Within EAM (force field), ZrPdAg [P4/nmm] (remark: without LO-TO splitting) is found to have a highest-frequency Γ mode without LO–TO splitting of 201 cm^-1. Within PET-OMat-S (machine-learned potential), HfMnPdRh [F-43m] (remark: without LO-TO splitting) is found to have a highest-frequency Γ mode without LO–TO splitting of 182 cm^-1. V2Ag [Fmmm] was studied in DFT-PBEsol (remark: without LO-TO splitting), where its highest-frequency Γ mode without LO–TO splitting equals 306 cm^-1. Within DFT-HSE06, Rh4NiAu [P4/mmm] (remark: without LO-TO splitting) is found to have a highest-frequency Γ mode without LO–TO splitting of 263 cm^-1. BaAu2SiTe3Se [P1] (+1.6% uniaxial strain along [100], other dimensions held) was studied in DFT-HSE06 (remark: without LO-TO splitting), where its highest-frequency Γ mode without LO–TO splitting equals 395 cm^-1. SnZn4Se2Te3 [R3m] was studied in DFT-r2SCAN (remark: doubtful: it relaxed to a cell whose proportions differ from the given one's by over 8%; without LO-TO splitting), where its highest-frequency Γ mode without LO–TO splitting equals 240 cm^-1. Ba2TlVO6 [I4/m] was studied in SevenNet-0 (machine-learned potential) (remark: without LO-TO splitting), where its highest-frequency Γ mode without LO–TO splitting equals 744 cm^-1. Within SevenNet-l3i5 (machine-learned potential), LaHg3Al [I4mm] ((001) biaxial strain, ε∥ = +1%, ε⊥ = 0) (remark: without LO-TO splitting) is found to have a highest-frequency Γ mode without LO–TO splitting of 263 cm^-1. Pt3InC [Pm-3m] was studied in SevenNet-l3i5 (machine-learned potential) (remark: without LO-TO splitting), where its highest-frequency Γ mode without LO–TO splitting equals 96 cm^-1. Within DFT-PBEsol, LaCu2Si [R-3m] (at the lattice parameters of LaNi2Si) (remark: without LO-TO splitting) is found to have a highest-frequency Γ mode without LO–TO splitting of 379 cm^-1. La2InSn [P4/mmm] was studied in PET-MAD-S 1.6 (machine-learned potential) (remark: without LO-TO splitting), where its highest-frequency Γ mode without LO–TO splitting equals 117 cm^-1. Within DFT-HSE06, MnAg2AuS4 [I-42m] ((001) biaxial strain, ε∥ = +1%, ε⊥ = 0) (remark: without LO-TO splitting) is found to have a highest-frequency Γ mode without LO–TO splitting of 316 cm^-1. As measured, MoP (P-6m2) has a highest zone-centre phonon of 409 cm⁻¹ (single crystal, Raman at room temperature). Within DFT (LDA), molybdenum phosphide [P-6m2] (remark: without LO-TO splitting) is found to have a highest-frequency Γ mode without LO–TO splitting of 416 cm^-1. Within BEEF-vdW, ScAgS2 [P-3m1] (remark: without LO-TO splitting) is found to have a highest-frequency Γ mode without LO–TO splitting of 304 cm^-1. Within DFT-PBEsol, LiTaIrAl [F-43m] (remark: without LO-TO splitting) is found to have a highest-frequency Γ mode without LO–TO splitting of 457 cm^-1. Within DFT-PBEsol, MgCd2Te3 [Cmc21] (-1.5% uniaxial strain along [001]) (remark: without LO-TO splitting) is found to have a highest-frequency Γ mode without LO–TO splitting of 248 cm^-1. Within DFT-r2SCAN, CsRbCdCa2O4 [Cm] (remark: without LO-TO splitting) is found to have a highest-frequency Γ mode without LO–TO splitting of 439 cm^-1. Ca2CdSe3 [Immm] was studied in r2SCAN+D3(BJ)-ATM (remark: without LO-TO splitting), where its highest-frequency Γ mode without LO–TO splitting equals 286 cm^-1. Within DFT-r2SCAN, copper monotelluride [R3m] (remark: without LO-TO splitting) is found to have a highest-frequency Γ mode without LO–TO splitting of 172 cm^-1. Within DFT-HSE06, Ca2Cd3Se4Te [Cm] (uniaxial strain ∥ [100]: +2.25%) (remark: without LO-TO splitting) is found to have a highest-frequency Γ mode without LO–TO splitting of 204 cm^-1. Hf2InN [P63/mmc] was studied in DFT-r2SCAN (remark: without LO-TO splitting), where its highest-frequency Γ mode without LO–TO splitting equals 524 cm^-1. Within DFT-PBEsol, Cs3RbSe2 [P-4m2] (pressure: 0.5 GPa) (remark: without LO-TO splitting) is found to have a highest-frequency Γ mode without LO–TO splitting of 111 cm^-1. LaIr2B2C [I4/mmm] was studied in DFT-r2SCAN (remark: without LO-TO splitting), where its highest-frequency Γ mode without LO–TO splitting equals 1181 cm^-1. Measurements on Li2O (antifluorite, Fm-3m) find a highest zone-centre phonon of 520 cm⁻¹ (powder, Raman spectroscopy). Within r2SCAN+D3(BJ)-ATM, lithium oxide [P42/mnm] (remark: without LO-TO splitting) is found to have a highest-frequency Γ mode without LO–TO splitting of 729 cm^-1.